Pt$_{2}$Pd$_{2}$GeSi$_{3}$ (space group Pm), under an applied pressure of 5 GPa | r2SCAN | near-Fermi-level density of states (DOS, window half-width ≈ 0.2 eV): 0.230 states/eV per atom
CuZnO2 (space group Cm) | PBE | average Cu-site bond length (4 nearest neighbors): 1.989 angstrom
Pb$_{2}$RuTaO$_{6}$ (space group Pmm2) | rev-vdW-DF2 | volume per atom: 13.0 Å³/atom
ZrTaF6 (space group Fm-3m) | r2SCAN | ρ: 4.484 g/cm3 | mean nearest-neighbour (NN) spacing: 2.057 angstrom | a-axis length: 8.301 angstrom | average Ta-site bond length (6 nearest neighbors): 2.051 angstrom
In$_{2}$GaAlN$_{4}$ (space group Cm), (001) plane strained biaxially by +2% | GFN1-xTB (tight binding) | volume per atom: 15.1 Å³/atom
InGa$_{2}$AlSb$_{4}$ (space group Pm) | PET-OMAD-S (machine-learned potential) | volume per atom: 30.1 Å³/atom
hexagonal Gd$_{2}$O$_{3}$, -4.5% axial strain in the [1-100] direction | rigid-ion Morse (force field) (remark: without LO-TO splitting) | highest optical phonon frequency at Γ: 493 cm^-1; vs expt.: unstrained Gd2O3 (Ia-3): highest zone-centre phonon = 569 cm⁻¹ (powder, Raman)
Sc$_{2}$GeSiO$_{7}$ (space group Cm), keeping the In$_{2}$GeSiO$_{7}$ lattice | PBEsol | mean nearest-neighbour (NN) spacing: 1.779 angstrom | average Sc-site bond length (6 nearest neighbors): 2.147 angstrom
AlGaN$_{2}$ (space group R-3m) | PBE | static dielectric constant ε$_{0}$: 34.6
Pb$_{5}$S$_{3}$Te$_{2}$ (space group R-3m), (0001) plane strained biaxially by +0.8% | PBEsol | volume per atom: 28.8 Å³/atom
Cs$_{6}$OI$_{4}$ (space group R-3c) | PBEsol | average electron effective mass: 0.33 m₀
Ni2GeSi (space group P21/m) | PBEsol | near-Fermi-level density of states (DOS, window half-width ≈ 0.2 eV): 0.293 states/eV per atom
Bi$_{2}$Se (space group P-3m1), (0001) plane strained biaxially by +0.5% | GFN1-xTB (tight binding) (remark: doubtful: it relaxed to a cell whose proportions differ from the given one's by over 8%) | elastic strain energy: 0.052 meV per atom | mean biaxial stress (tension positive): 0.191 GPa
FeGa$_{2}$Te$_{4}$ (space group P-42m), under an applied pressure of 6 GPa | HSE06 | highest spin moment of any atom: 3.399 μB
PbZrO$_{2}$Se (space group P4/mmm) | r2SCAN | average electron effective mass: 0.15 m₀
rock salt CsF, under an applied pressure of 2 GPa | AM05 | volume per atom: 25.6 Å³/atom; vs expt.: CsF (Fm-3m) at ambient pressure: volume = 27.11 Å³/atom (diffraction)